Computed values

Ge2ZnS2Te [P3m1]; r2SCAN meta-GGA (remark: doubtful: it relaxed to a cell whose proportions differ from the given one's by over 8%; without LO-TO splitting); top zone-centre optical mode 362 1/cm
YTiIr2 [P4/mmm]; GGA-PBEsol (remark: without LO-TO splitting); top zone-centre optical mode 308 1/cm
Ta4WMoRu2 [Amm2]; GGA-PBEsol (remark: without LO-TO splitting); top zone-centre optical mode 245 1/cm
WMoTaC$_{3}$ (tungsten molybdenum tantalum carbide) [P$\bar{6}$, no. 174]; HISS (remark: without LO-TO splitting); top zone-centre optical mode 693 1/cm
stannite Cu$_{2}$HgGeS$_{4}$ [I$\bar{4}$2m, no. 121], shear strain of +2.25% between the [001] and [110] directions; r2SCAN meta-GGA (remark: without LO-TO splitting); top zone-centre optical mode 373 1/cm
K$_{2}$GeBr$_{4}$ [C2/m, no. 12], lattice fixed to that of K$_{2}$SnBr$_{4}$; HSE06 hybrid DFT (remark: without LO-TO splitting); top zone-centre optical mode 141 1/cm
intermetallic ZrAuGa [P6$_{3}$mc, no. 186]; PET-OMat-S (machine-learned potential) (remark: without LO-TO splitting); top zone-centre optical mode 203 1/cm
ScIn$_{2}$S$_{4}$Br [C2/m, no. 12]; GGA-PBEsol (remark: without LO-TO splitting); top zone-centre optical mode 307 1/cm
GeTe [I4/m]; rVV10 (remark: without LO-TO splitting); top zone-centre optical mode 187 1/cm [experiment: GeTe (rhombohedral ferroelectric, R3m): highest zone-centre phonon 127 cm⁻¹ (Raman scattering)]
Hf$_{2}$Si$_{2}$SeS [P4mm, no. 99], lattice fixed to that of Hf$_{2}$Ge$_{2}$SeS; PET-OMAD-S (machine-learned potential) (remark: without LO-TO splitting); top zone-centre optical mode 303 1/cm
CoCuSn4 [P4/mmm]; MACE-MPA-0 (machine-learned potential) (remark: without LO-TO splitting); top zone-centre optical mode 170 1/cm
TiSiO$_{4}$ (titanium orthosilicate) [Cmmm, no. 65], external pressure of 10 GPa; r2SCAN meta-GGA (remark: without LO-TO splitting); top zone-centre optical mode 918 1/cm
Ti4Cr [I4/m], -3% biaxial strain in the (001) plane; CHGNet 0.3.0 (machine-learned potential) (remark: without LO-TO splitting); top zone-centre optical mode 189 1/cm
YNi2Si2 [I4/mmm], -2% biaxial strain in the (110) plane; GGA-PBEsol (remark: without LO-TO splitting); top zone-centre optical mode 427 1/cm
CaCd2In [Fm-3m]; GGA-PBEsol (remark: without LO-TO splitting); top zone-centre optical mode 180 1/cm
VTe$_{2}$ (vanadium(IV) telluride) [P$\bar{6}$m2, no. 187]; r2SCAN+rVV10 (remark: without LO-TO splitting); top zone-centre optical mode 301 1/cm
intermetallic SrZnSn$_{3}$ [I4mm, no. 107]; r2SCAN meta-GGA (remark: without LO-TO splitting); top zone-centre optical mode 179 1/cm
GeSi$_{5}$ [P3m1, no. 156], external pressure of 1.5 GPa; GGA-PBEsol (remark: without LO-TO splitting); top zone-centre optical mode 506 1/cm
TiZrTaSe$_{6}$ (titanium zirconium tantalum selenide) [P3m1, no. 156], (0001) in-plane biaxial strain of +1.5%, no out-of-plane cell relaxation; r2SCAN+rVV10 (remark: without LO-TO splitting); top zone-centre optical mode 291 1/cm
Au$_{3}$VSe$_{4}$ (gold vanadium selenide) [P$\bar{4}$3m, no. 215]; GGA-PBEsol (remark: without LO-TO splitting); top zone-centre optical mode 282 1/cm
Pb3HgSeTe3 [Amm2]; HISS (remark: without LO-TO splitting); top zone-centre optical mode 145 1/cm
MgCd$_{2}$HgTe$_{4}$ (magnesium cadmium mercury telluride) [P3m1, no. 156]; GGA-PBEsol (remark: without LO-TO splitting); top zone-centre optical mode 254 1/cm
In$_{2}$Ga$_{3}$P$_{3}$Te$_{3}$ [Pmm2, no. 25]; GGA-PBEsol (remark: without LO-TO splitting); top zone-centre optical mode 360 1/cm
CaNi$_{2}$Sn$_{2}$O$_{7}$ (calcium nickel tin oxide) [I4/mmm, no. 139]; rigid-ion Morse (force field) (remark: not the ground state; without LO-TO splitting); top zone-centre optical mode 832 1/cm